Simulation summary

HSEsol predicts that a (001) film of Zr3As2 (about 10 Å thick, with Ti for the outermost Zr) has a computed E_g of 0.00 eV.
PBEsol+D3(BJ) predicts that CdHgZn2Te2Se2 (space group Pm) has a computed E_g of 0.20 eV.
HSE06 hybrid DFT predicts that cerium bromide (Ce2Br5) (space group #11) (remark: doubtful) has a computed E_g of 0.78 eV.
HISS gives a (10-10)-oriented surface of barium molybdenum selenide (BaMo3Se3) (space group #176) (7.7 Å film) a computed E_g of 0.00 eV.
HSE06 hybrid DFT predicts that a (100)-oriented surface of In-Sn compound In8Sn3 (space group #12) (15.3 Å film) has a computed E_g of 0.00 eV.
HSE06 hybrid DFT predicts that a (110) surface slab of Mo-Ru-Al compound MoRu2Al (about 8 Å thick, with Cu for the outermost Ru) has a computed E_g of 0.00 eV.
r2SCAN meta-GGA gives a (100) surface slab of La-Ag-Sn compound La2AgSn2 (about 8 Å thick (on the ordered crystal's own axes), with Y for the outermost La) a computed E_g of 0.00 eV.
rev-vdW-DF2 gives a (010) surface slab of Al-Cu compound Al2Cu (about 8 Å thick ({110} on the underlying cubic axes), with Co for the outermost Cu) a computed E_g of 0.00 eV.
r2SCAN+D3(BJ)+SOC predicts that the La-Ru-Sn compound La5RuSn2 (space group #55) has a computed E_g of 0.00 eV.
HSEsol predicts that a (110)-oriented surface of Ti-Ag-Zn-In compound TiAgZnIn (space group #99) (6.3 Å film) has a computed E_g of 0.00 eV.
DFT (PBEsol) gives a (11-20) film of ScCu4P2 (about 8 Å thick (on the ordered crystal's own axes), with Au for the outermost Cu) a computed E_g of 0.00 eV.
HSE12+SOC predicts that the Rh-Al compound Rh3Al4 (space group #166) has a computed E_g of 0.00 eV.
Measurements on bulk ZrTiO4 (alloy, Pbcn) find a band gap of 3.65 eV (diffuse reflectance at room temperature). EV93 predicts that the (100) surface of ZrTiO4 (space group P-421m) (7.1 Å film) has a computed E_g of 2.80 eV.
HSE06 hybrid DFT predicts that the (101) surface of Mg4Pt5Cu (space group P4/mmm) (11.6 Å film) has a computed E_g of 0.00 eV.
r2SCAN meta-GGA predicts that SrPSe3 (space group P21/c) has a computed E_g of 2.52 eV.
DFT (PBEsol) predicts that a (101)-oriented surface of Mg-Nb-Pd compound Mg2NbPd3 (space group #123) (11.3 Å film) has a computed E_g of 0.00 eV.
HSE12s predicts that Mo2Si3C5 (space group #44) has a computed E_g of 0.00 eV.
HISS gives a (10-10)-oriented surface of gallium bismuth telluride (GaBiTe2) (space group #166) (5.1 Å film) a computed E_g of 0.34 eV.
GLLB-SC predicts that a two-dimensional crystal of HfSHBr (space group #160) (2 layers) has a computed E_g of 1.82 eV.
WC predicts that PtCd3Ag (space group Cm) has a computed E_g of 0.00 eV.
HISS gives a (11-20)-oriented surface of calcium tin telluride (Ca2SnTe3) (space group #164) (6.7 Å film) a computed E_g of 0.65 eV.
DFT (PBEsol) gives a (010)-oriented surface of tantalum tin oxide (Ta2SnO6) (space group #12) (3.8 Å film) a computed E_g of 1.82 eV.
HSE06 hybrid DFT predicts that magnesium nickel phosphide (MgNi6P4) (space group #187) has a computed E_g of 0.00 eV.
HSE06 hybrid DFT predicts that a (100)-oriented surface of magnesium nickel silicide (MgNiSi) (space group #129) (3.8 Å film) has a computed E_g of 0.00 eV.